Formula & System & Method & Volume [Å³ per atom] & experimental value \\
\hline
Pt & 16 GPa & GGA-PBEsol & 14 & Pt (Fm-3m) at ambient pressure: volume = 15.09 Å³/atom (diffraction) \\